Computed values

Compound; Symmetry; System; Theory; Remark; Result; observed
CsBiF6; R-3, rhombohedral; applied [1-100]–[0001] shear of +3.6%; DFT-PBE; doubtful: the differences between the cells may be largely numerical noise or rounding; conduction-band effective mass 1.34 mₑ; -
4H-SiC; P63mc; +1% uniaxial strain along [0001]; Vashishta (force field); -; cell volume per atom 10.3 Å3/atom; unstrained SiC (R3m): volume = 10.33 Å³/atom (diffraction)
WMoS3Se; P3m1; -4.5% biaxial strain in the (0001) plane, other dimensions held; PBE+D3(BJ); -; "mean NN distance 2.398 Å; distance from selenium to the closest atom in its first coordination shell 2.504 Å; distance from selenium to the furthest atom in its first coordination sphere 2.504 Å"; -
normal spinel Mg2TiO4; -; keeping the Fe2TiO4 lattice; PET-OMat-S (machine-learned potential); -; compression modulus 115 GPa; unstrained Mg2TiO4 (cubic inverse spinel, Fd-3m): bulk modulus = 152 GPa (ultrasonic measurements)